CsRbSc2O4 in Pc, (011) surface
functional: r2SCAN+rVV10
remark: may be polar
surface energy γ: 1.00 J m-2

MgHfSe3 in Fddd
functional: r2SCAN+rVV10
computed band gap Eg: 1.35 eV

Hf₃Sb₂N₂ in R-3m
functional: r2SCAN meta-GGA
elastic shear modulus: 26 GPa
elastic modulus (E): 67 GPa

Mg₂RuCl₆ in R-3
functional: G0W0 with spin-orbit coupling
computed band gap Eg: 4.19 eV

BaCo3N2 in P-3m1
functional: r2SCAN meta-GGA
remark: the magnetic order is undecided
max. atomic moment: 1.73 Bohr magnetons
volume magnetization μ0M: 0.00 T
unsigned degree of spin polarisation at EF: 0.00 %
ferromagnetic stabilization energy relative to the lowest competing magnetic order: -21 meV per magnetic atom

Ti₇MoN₈ in Fm-3m
functional: r2SCAN meta-GGA
ρ: 5.91 g/cc
energy above the lowest-energy combination of other phases: 29 meV/atom
cohesive energy (E_coh): 6.53 eV per atom
density of states at the Fermi level: 0.40 per eV per atom

SrTh₂SiBi₂ in P-3m1
functional: r2SCAN+rVV10
ρ: 8.34 g/cc
energy above the lowest-energy combination of other phases: 62 meV/atom
cohesive energy (E_coh): 4.95 eV per atom
density of states at the Fermi level: 0.24 per eV per atom

olivine-type LiInSiO₄
functional: r2SCAN meta-GGA
volume per atom: 11.0 A^3/atom
expt.: volume = 11.02 Å³/atom (293 K, diffraction)

Y2Be2SiO7 in P21
functional: r2SCAN meta-GGA
B0: 164 GPa

Pt₈Cu₃Ag₅ in R-3m
functional: r2SCAN+rVV10
elastic shear modulus: 64 GPa
elastic modulus (E): 175 GPa

Ag₇CrO₁₂ in F-43m
functional: r2SCAN meta-GGA
energy above the lowest-energy combination of other phases: 72 meV/atom
density of states at the Fermi level: 0.28 per eV per atom

PdTi₈Ge₄Te₈ in R-3m
functional: r2SCAN meta-GGA
net spin moment: 0.00 μ_B/atom